Benchmark for Ga3PO7 (R3m)

Lattice constant c
- calculated, r²SCAN: 6.739 Å
- calculated, PBEsol: 6.758 Å
- calculated, LDA: 6.702 Å
- calculated, PBE: 6.825 Å
- expt.: 6.727 Å (293 K, diffraction)
- expt.: 6.757 Å (single crystal, 293 K, single-crystal XRD)